HSE06 run on MgCdSSe (Pmc2_1, #26), Sb substitutional on Se, 1 in 8 finished: lattice parameter along the a axis = 4.163 Å, b-axis lattice constant = 7.330 Å, c-axis lattice parameter = 6.868 Å, mean distance between the dopant and its 4 nearest neighbours = 2.805 Å, atomic volume change ΔΩ/Ω0 = 1.586 %
r2SCAN run on IrRhIn2 (P4/mmm, #123), Ag substitutional on Rh, 1 in 8 finished: lattice parameter along the a axis = 4.624 Å, c-axis lattice parameter = 3.138 Å, mean distance between the dopant and its 8 nearest neighbours = 2.848 Å, atomic volume change ΔΩ/Ω0 = 0.970 %
PBEsol run on Ti3CrAl2C2 (P3m1, #156) finished: lattice parameter along the a axis = 2.979 Å, c-axis lattice parameter = 13.34 Å
r2SCAN run on Hf2TiMo3N6 (P1, #1) finished: lattice parameter along the a axis = 5.067 Å, b-axis lattice constant = 5.067 Å, c-axis lattice parameter = 6.403 Å
PBEsol run on IrCo9 (P-6m2), Ni substituting for Co (site 4 of 5), 11.1% Ni finished: lattice parameter along the a axis = 2.519 Å, c-axis lattice parameter = 19.91 Å, mean distance between the dopant and its 12 nearest neighbours = 2.485 Å, atomic volume change ΔΩ/Ω0 = 0.109 %
r2SCAN+rVV10 run on W3ReSe8 (Imm2), S substituting for Se (site 4 of 4), 1 in 16 finished: lattice parameter along the a axis = 3.282 Å, b-axis lattice constant = 26.30 Å, c-axis lattice parameter = 5.696 Å, mean distance between the dopant and its 3 nearest neighbours = 2.388 Å, atomic volume change ΔΩ/Ω0 = -0.565 %
r2SCAN run on tungsten diarsenide (C2/m, #12) finished: lattice parameter along the a axis = 9.078 Å, b-axis lattice constant = 3.349 Å, c-axis lattice parameter = 7.712 Å; vs observed: a = 9.085, b = 3.318, c = 7.69 Å (powder, X-ray diffraction, on the paper's own axes)
r2SCAN run on MgCd2STe2 (Cm, #8), Se substitutional on Te (next to 2 Cd and 2 Mg), 1 in 12 finished: lattice parameter along the a axis = 14.65 Å, b-axis lattice constant = 4.440 Å, c-axis lattice parameter = 6.221 Å, mean distance between the dopant and its 4 nearest neighbours = 2.645 Å, atomic volume change ΔΩ/Ω0 = -1.226 %
PBEsol run on B-divanadium pentoxide (C2/c, #15), Cl substitutional on O (site 1 of 3), 5% Cl finished: lattice parameter along the a axis = 12.15 Å, b-axis lattice constant = 4.650 Å, c-axis lattice parameter = 5.367 Å, mean distance between the dopant and its 2 nearest neighbours = 2.287 Å, atomic volume change ΔΩ/Ω0 = 4.488 %
r2SCAN run on Nb4V2Mo3 (P-3m1, #164) finished: lattice parameter along the a axis = 4.526 Å, c-axis lattice parameter = 8.168 Å, ρ_calc = 8.726 g/cc, average nearest-neighbor distance = 2.677 Å, shortest interatomic contact = 2.624 Å
r2SCAN run on VMnGa (I4mm, #107) finished: lattice parameter along the a axis = 2.967 Å, c-axis lattice parameter = 8.519 Å
r2SCAN run on nickel tantalate (P4_2/mnm, #136), Sc substitutional on Ni, 1 in 4 finished: lattice parameter along the a axis = 4.749 Å, c-axis lattice parameter = 9.158 Å, mean distance between the dopant and its 6 nearest neighbours = 2.103 Å, atomic volume change ΔΩ/Ω0 = 1.399 %
r2SCAN run on MgIrP (P31m, #157) finished: lattice parameter along the a axis = 6.363 Å, c-axis lattice parameter = 3.739 Å
r2SCAN run on PdTl2F5 (P4/mmm, #123) finished: lattice parameter along the a axis = 5.977 Å, c-axis lattice parameter = 4.231 Å
r2SCAN run on SrMg4O5 (C2/m, #12) finished: lattice parameter along the a axis = 10.12 Å, b-axis lattice constant = 3.056 Å, c-axis lattice parameter = 8.071 Å, ρ_calc = 3.911 g/cc, average nearest-neighbor distance = 2.104 Å, conventional unit cell angle β = 115.7 deg
r2SCAN run on La3Sn4Bi (I4/mcm, #140) finished: lattice parameter along the a axis = 8.780 Å, c-axis lattice parameter = 12.66 Å
r2SCAN run on Cs2Li3GaO4 (Ibam, #72), Na substitutional on Li (site 2 of 2), 1 in 12 finished: lattice parameter along the a axis = 5.053 Å, b-axis lattice constant = 10.10 Å, c-axis lattice parameter = 11.89 Å, mean distance between the dopant and its 4 nearest neighbours = 2.199 Å, atomic volume change ΔΩ/Ω0 = 2.140 %
r2SCAN run on PdAl2 (Fm-3m), Li substituting for Al, 1 in 32 finished: lattice parameter along the a axis = 5.903 Å, mean distance between the dopant and its 4 nearest neighbours = 2.591 Å, atomic volume change ΔΩ/Ω0 = 0.047 %
HSE06 run on Mg3Zn3S4Se2 (Cm, #8) finished: lattice parameter along the a axis = 14.72 Å, b-axis lattice constant = 3.988 Å, c-axis lattice parameter = 9.480 Å
HSE06 run on Ba3ZnN2O (P4/mmm, #123) finished: lattice parameter along the a axis = 4.099 Å, c-axis lattice parameter = 9.187 Å, ρ_calc = 5.609 g/cc, average nearest-neighbor distance = 2.280 Å, shortest interatomic contact = 1.832 Å
r2SCAN run on Zn8S3Se3Te2 (P3m1, #156), Sb substitutional on Te (site 1 of 2), 1 in 6 finished: lattice parameter along the a axis = 3.997 Å, c-axis lattice parameter = 26.44 Å, mean distance between the dopant and its 4 nearest neighbours = 2.550 Å, atomic volume change ΔΩ/Ω0 = -0.257 %
PBEsol run on indium gallium zinc oxide (R3m, #160), Er substitutional on In, 1 in 4 finished: lattice parameter along the a axis = 3.341 Å, c-axis lattice parameter = 25.60 Å, mean distance between the dopant and its 6 nearest neighbours = 2.257 Å, atomic volume change ΔΩ/Ω0 = 1.021 %
r2SCAN run on Mg2Pt3Ga2 (R-3m, #166) finished: lattice parameter along the a axis = 4.322 Å, c-axis lattice parameter = 21.30 Å
r2SCAN run on ScAu2Zn (Fm-3m, #225), Ta substitutional on Sc, 1 in 8 finished: lattice parameter along the a axis = 6.516 Å, mean distance between the dopant and its 8 nearest neighbours = 2.765 Å, atomic volume change ΔΩ/Ω0 = -0.489 %
r2SCAN run on Ba2InSbSe5 (P2_1, #4), S substitutional on Se (next to 1 In and 2 Sb), 1 in 20 (remark: doubtful: the cells may differ in a second way, such as a distortion that only some of them made, so their differences needn't come from the stated change) finished: lattice parameter along the a axis = 4.388 Å, b-axis lattice constant = 13.18 Å, c-axis lattice parameter = 9.842 Å, mean distance between the dopant and its 3 nearest neighbours = 2.816 Å, atomic volume change ΔΩ/Ω0 = 0.668 %
PBEsol run on Eu2GeSe4 (P21) finished: lattice parameter along the a axis = 6.803 Å, b-axis lattice constant = 7.016 Å, c-axis lattice parameter = 8.089 Å; vs observed: a = 6.964, b = 7.055, c = 8.4 Å (single crystal, 295 K, single-crystal X-ray diffraction, on the paper's own axes)
r2SCAN run on MgIrGe (P-62m, #189), Ga substitutional on Ge (next to 3 Ir and 6 Mg), 1 in 9 finished: lattice parameter along the a axis = 6.613 Å, c-axis lattice parameter = 3.773 Å, mean distance between the dopant and its 9 nearest neighbours = 2.668 Å, atomic volume change ΔΩ/Ω0 = -0.084 %
r2SCAN run on SrPt2GaGe (P4/nmm, #129) finished: lattice parameter along the a axis = 4.359 Å, c-axis lattice parameter = 10.38 Å, ρ_calc = 10.44 g/cc, average nearest-neighbor distance = 2.698 Å, shortest interatomic contact = 2.532 Å
HSE06 run on H2MnPO5 (C2/c) (remark: not the ground state) finished: lattice parameter along the a axis = 6.833 Å, b-axis lattice constant = 7.594 Å, c-axis lattice parameter = 7.443 Å
HSE06 run on PbSn2ZnS4 (Cm) finished: lattice parameter along the a axis = 3.979 Å, b-axis lattice constant = 6.898 Å, c-axis lattice parameter = 8.014 Å
r2SCAN run on TiTa3O6 (R-3, #148) finished: lattice parameter along the a axis = 7.904 Å, c-axis lattice parameter = 14.42 Å
r2SCAN run on Sn3Ge7Si2 (Cm, #8), As substitutional on Ge (site 3 of 7), 1 in 21 finished: lattice parameter along the a axis = 13.76 Å, b-axis lattice constant = 4.173 Å, c-axis lattice parameter = 11.70 Å, mean distance between the dopant and its 4 nearest neighbours = 2.563 Å, atomic volume change ΔΩ/Ω0 = 0.616 %